Simulation summary

cubic perovskite SrFeO3 by PBEsol+DMFT at 600 K, paramagnetic → instantaneous local moment by DMFT 3.884 μB, lasting local moment by DMFT 3.72 μB, paramagnet's gap by DMFT 0.0 eV; vs experimental value: SrFeO3 (Pm-3m): band gap 0.0 eV (film, ellipsometry)
Ba2Cu3O5 (space group Cmmm) by PBEsol+DMFT at 600 K, paramagnetic → instantaneous local moment by DMFT 0.910 μB, lasting local moment by DMFT 0.41 μB
CeCrN2 (space group Pnma) by PBEsol+DMFT at 600 K with no 4f levels on tetravalent Ce → instantaneous local moment by DMFT 3.181 μB, lasting local moment by DMFT 2.88 μB